tetragonal Ag2CuHf in #75; r²SCAN; max. atomic moment: 0.14 Bohr magnetons; spontaneous magnetization: 0.01 T; unsigned degree of spin polarisation at EF: 1 %; min(E_non-FM) − EFM: 15 meV per magnetic atom
Bi2NiHfO6 in R-3m; r²SCAN+U+rVV10; E_f: -1.91 eV atom⁻¹
trigonal MoN5W2 in #157; r²SCAN; average volume per atom: 10.5 Å³ per atom
hexagonal Ge3N3Y in #182; r²SCAN; calculated direct band gap: 0.28 eV
tetragonal O5RuSr2 in #124; r²SCAN; max. atomic moment: 0.93 Bohr magnetons; spontaneous magnetization: 0.00 T; unsigned degree of spin polarisation at EF: 0.00 %; min(E_non-FM) − EFM: -33 meV per magnetic atom
CaLa3Mg5 in Pm; r²SCAN; E_f: -0.10 eV atom⁻¹
SrHgS2 in R-3m; the RPA on a second structure type (on r²SCAN's orbitals); ΔE_RPA(chalcopyrite): 109 meV per atom; absolute RPA energy difference relative to the chalcopyrite structure: 109 meV per atom
tetragonal CoFe3Nd2Si4 in #129; r²SCAN (remark: 4f moments left out; the magnetic order is undecided); max. atomic moment: 2.67 Bohr magnetons; spontaneous magnetization: 0.56 T; unsigned degree of spin polarisation at EF: 12 %; min(E_non-FM) − EFM: 1 meV per magnetic atom
trigonal Ba12Na2Ni7O27 in #150; r²SCAN; mass per unit volume: 6.10 g/cm3; decomposition energy ΔEd (compound minus competing phases): 10 meV per atom; cohesive energy (E_coh): 4.91 eV atom⁻¹; electronic DOS g(EF): 0.36 per eV per atom
monoclinic I3Sc in #14; r²SCAN+rVV10; mass per unit volume: 3.95 g/cm3; cohesive energy (E_coh): 3.35 eV atom⁻¹ [experimental value: I3Sc (R-3): density 4.65 g/cm³, cohesive energy 3.23 eV per atom (heats of formation)]
orthorhombic NiO3Zr in #63; r²SCAN+U; magnetic moment: 0.00 μB/atom
HgMnF5 in C2/c; r²SCAN+U+rVV10; magnetic moment: 0.00 μB/atom
Sr3Tm2Si5 in P21/m; r²SCAN; average volume per atom: 24.4 Å³ per atom
orthorhombic AlNb2ScTe6 in #62; r²SCAN+rVV10; magnetic moment: 0.00 μB/atom
rhombohedral Fe9Ga4Sc2Si2 in #166, (01-12) surface; r²SCAN; γ_surf: 1.90 J/m2
spinel MnCr2S4 in Fd-3m; r²SCAN; average volume per atom: 18.4 Å³ per atom [experimental value: volume 18.45 Å³/atom (diffraction)]
SrZnGa2S5 in Pna21; r²SCAN; E_f: -1.21 eV atom⁻¹
rhombohedral B2C2Ti3 in #166; r²SCAN; calculated energy band gap: 0.00 eV
cubic Na3SbSe4 in I-43m, (100) surface; r²SCAN+rVV10; γ_surf: 0.34 J/m2
rhombohedral AsBa2I in #166; r²SCAN; magnetic moment: 0.00 μB/atom
trigonal ordered VCrGa0.5Al0.5 in #156, (01-12) surface; r²SCAN; γ_surf: 2.03 J/m2
monoclinic AuBiCeO6Sr in #6; PBEsol; mass per unit volume: 8.30 g/cm3; decomposition energy ΔEd (compound minus competing phases): 67 meV per atom
rhombohedral Rh3Te8 in #148; r²SCAN; decomposition energy ΔEd (compound minus competing phases): -3 meV per atom
cubic O3Ru in #221; r²SCAN; average volume per atom: 12.8 Å³ per atom
BaCaPb2Sn2 in P-3m1; r²SCAN; E_f: -0.54 eV atom⁻¹
cubic MnTi2V in #225, (311) surface; r²SCAN; E_vac − EF: 3.52 eV
tetragonal Ba4Sb2Se in #122, (112) surface; r²SCAN+rVV10; γ_surf: 0.60 J/m2
MgF2 in Cmce; r²SCAN; E_f: -3.71 eV atom⁻¹ [experimental value: MgF2 (P42/mnm): formation enthalpy -1123.4 kJ/mol (298 K)]
hexagonal LiZnSb in P63mc; G₀W₀@r²SCAN (with r²SCAN's spin-orbit coupling added); calculated Eg^dir (G0W0+SOC): 0.96 eV; calculated energy of the minimum direct gap above Eg in G₀W₀ with SO coupling: 0.02 eV
monoclinic CuSi2 in #12; r²SCAN; E_f: 0.02 eV atom⁻¹
triclinic LaNNi2O5 in #2; r²SCAN+U; mass per unit volume: 4.91 g/cm3; decomposition energy ΔEd (compound minus competing phases): 135 meV per atom
monoclinic Ag2MgO4Zr in #10, (11-1) surface; r²SCAN; E_vac − E_VBM: 5.38 eV